Simulation summary

When Ag7Pb3 [C2/m, #12] (at p = 5 GPa) is calculated with EAM (force field), the volume is 19.7 Å³ per atom.
When Mn3N [P-6m2, #187] is calculated with HSE06, the density of states within about 0.2 eV of the Fermi level is 0.370 states/eV per atom and the mean Fermi velocity is 5.079 10⁵ m/s.
We ran PBEsol on ordered Zn0.25Hg0.75Te [Amm2, #38] (fixed CdHg3Te4 cell) and found that its theoretical band gap is 0.00 eV.
When ordered SnSe0.5Te0.5 [Cm, #8] is calculated with rev-vdW-DF2 (remark: doubtful: the gap is so narrow that the bands may be inverted), the hole mass (harmonic mean over directions) is 0.128 m_e.
We ran PET-OMAD-S (machine-learned potential) on Ge6S3Se2Te [Cm, #8] (biaxially strained by -2.4% in the (001) plane) and found that its energy relative to the unstrained cell is 7.962 meV/atom and its mean in-plane stress, positive in tension is -2.277 GPa.
We ran rev-vdW-DF2 on MnN2Se2 [C2/m, #12] (120° spin-spiral state) and found that its mean distance to the nearest neighbour is 1.918 Å.
We ran HSE06 on Sr2MgSe3 [P-3m1] and found that its bulk modulus is 50 GPa.
When CaCoIn [Pnma, #62] (at p = 1.5 GPa) is calculated with mBEEF, the density of states within about 0.4 eV of the Fermi level is 0.932 states/eV per atom.
When TaSbRh6 [P4/mmm, #123] (-3.6% axial strain in the [110] direction) is calculated with optB88-vdW, the density of states within about 0.2 eV of the Fermi level is 0.636 states/eV per atom.
When CoNi3Ge2 [P4mm, #99] ((001) in-plane biaxial strain of +2.4%, no out-of-plane cell relaxation) is calculated with r2SCAN, the reflectance at 589 nm is 57.40 %, the refractive index at 589 nm is 3.250, the extinction coefficient at 589 nm is 3.529, the refractive index at 193 nm is 1.346 and the extinction coefficient at 193 nm is 1.954.
We ran r2SCAN on TaRu2In [Fm-3m] and found that its volume is 15.8 Å³ per atom.
When Li7TaO6 [R3, #146] (biaxially strained by +1% in the (10-10) plane) is calculated with HSE06, the theoretical band gap is 6.11 eV.
When Ag2CdSiSeTe3 [P1, #1] (P1 ordering, 42% unlike pairs) is calculated with PET-OMAD-S (machine-learned potential), the transverse speed of sound in a polycrystal is 1.581 km/s and the elastic Debye temperature is 172.2 K.
When Cs2AgBiBr6 [Fm-3m, #225] (biaxially strained by -1.2% in the (001) plane) is calculated with HSE06@PBE, the theoretical smallest direct gap is 3.172 eV. Experiment gives Cs2AgBiBr6 (Fm-3m) a smallest direct gap of 2.5 eV (film, optical absorption).
When Ir3Co2 [Cmmm] is calculated with PBEsol, the volume is 12.7 Å³ per atom.
When NbVB2 [P-1, #2] is calculated with rVV10 (remark: doubtful: it includes the strain energy of another functional's geometry), the energy relative to the Amm2 order is 19.54 meV/atom.